DFT results

formula & space group & case & theory & remark & result & experimental value \\
\hline
trigonal SnSSe & No. 164 & +1.5% (0001) biaxial strain & LDA & doubtful & hole mass (harmonic mean over directions) 0.475 m_e & - \\
CuAu-ordered InCuS2 & - & ε_[100] = -1%, uniaxial & PBEsol & - & volume 20.7 Å³ per atom & unstrained InCuS2 (I-42d): volume 21.22 Å³/atom (diffraction) \\
hexagonal MoV4NbC6 & No. 187 & - & PBEsol & - & volume 9.7 Å³ per atom & - \\
tetragonal NiTiCa2O6 & No. 123 & - & PET-OMat-S (machine-learned potential) & - & elastic constant C44 75.99 GPa; Poisson's ratio (Hill average) 0.241; longitudinal speed of sound in a polycrystal 7.746 km/s; transverse speed of sound in a polycrystal 4.525 km/s; elastic Debye temperature 669.2 K & - \\
GeSe & - & ultrathin sheet & PBEsol & - & ionization energy 4.31 eV & - \\
orthorhombic CrZr2Hf & No. 47 & -3% (010) biaxial strain, out-of-plane dimension fixed & PBEsol & - & mean distance to the nearest neighbour 2.856 Å; shortest distance from Cr to its first shell of neighbours 2.856 Å; longest distance from Cr to its first shell of neighbours 3.362 Å & - \\
GaAl3N4 & Pm & - & r2SCAN & - & lattice constant a 5.038 Å; lattice constant b 3.125 Å; lattice constant c 5.411 Å; density 4.030 g/cm³; mean distance to the nearest neighbour 1.893 Å & - \\
orthorhombic TiPbO4 & No. 65 & - & PET-MAD-S 1.6 (machine-learned potential) & - & volume 12.2 Å³ per atom & - \\
rhombohedral PbEuS2 & No. 166 & - & PBEsol & - & formation energy -1.37 eV per atom & - \\
Pb3HfTi2O9 & Cmmm & - & r2SCAN & doubtful & electron effective mass 0.79 electron masses & - \\
wurtzite HgSe & - & with the lattice vectors of CdSe & MACE-MPA-0+D3(BJ) (machine-learned potential) & - & shear modulus (Hill average) 7.60 GPa; Young's modulus (Hill average) 21.72 GPa; elastic constant C11 59.44 GPa; elastic constant C12 49.23 GPa; elastic constant C13 40.08 GPa; elastic constant C33 79.69 GPa & unstrained HgSe (F-43m): shear modulus 14.8 GPa (isotropic average of measured elastic constants) \\
orthorhombic VNb3CN3 & No. 25 & ε_[010] = -1%, uniaxial & PBE & - & volume 10.4 Å³ per atom & - \\